r²SCAN run on HfTiZnN (space group P2/m), 1 + 1 superlattice finished: E_form = -1.10 eV/atom
r²SCAN run on LaNi₂Pb (space group Pmma) finished: atomic volume = 20.4 Å^3/atom
r2SCAN-L run on IrPtW₂ (space group Pmm2), 3 + 3 superlattice (remark: doubtful: it includes the strain energy of another functional's geometry) finished: E_form = -0.23 eV/atom
r²SCAN run on Ba2SrMgSe2S2 (space group P2/m), 2 + 2 superlattice finished: atomic volume = 29.3 Å^3/atom
HSE run on CGa₂GeTi₄ (space group P3̄m1), 1 + 1 superlattice finished: DOS within ~0.4 eV of EF = 0.428 states/eV per atom
GGA-PBEsol run on GdKS₂ (space group R3̄m) finished: magnetic moment = 1.75 μB per atom
mBEEF run on CoGa₂Ni (space group P4/mmm), 1 + 1 superlattice finished: DOS within ~0.4 eV of EF = 0.436 states/eV per atom
r²SCAN run on Ag₂BaCa₂Sr (space group C2/m), 2 + 2 superlattice finished: E_form = -0.15 eV/atom
HSE12 run on AlAu₂ (space group Pnma) finished: DOS within ~0.4 eV of EF = 0.171 states/eV per atom
EV93 run on CoSe, sheet finished: WF = 3.93 eV
vdW-DF3-opt1 run on NbSeS (space group R3m), 4 + 4 superlattice finished: atomic volume = 20.1 Å^3/atom
vdW-DF2 run on Pb₂Sr (space group P3̄m1) finished: bulk modulus = 26 GPa
r²SCAN run on AlCoNiTa (space group F4̄3m), 1 + 1 superlattice finished: DOS within ~0.4 eV of EF = 0.850 states/eV per atom, Voigt–Reuss–Hill shear modulus = 52.16 GPa, VRH-averaged elastic modulus E = 145.0 GPa, Poisson's ratio (Voigt–Reuss–Hill average) = 0.390, aggregate compressional wave velocity VP = 5.250 km s⁻¹, aggregate shear-wave velocity VS = 2.233 km s⁻¹
PET-OMAD-S+D3(BJ) (machine-learned potential) run on cubic KTO finished: atomic volume = 12.5 Å^3/atom; vs lab value: volume = 12.69 Å³/atom (298 K, diffraction)
PET-OMat-S (machine-learned potential) run on AlGaHf₂In₂Ti₂ (space group Pmm2), 1 + 1 superlattice finished: atomic volume = 18.9 Å^3/atom
MACE-MPA-0 (machine-learned potential) run on Zr4Ni (space group I4/m) finished: atomic volume = 20.5 Å^3/atom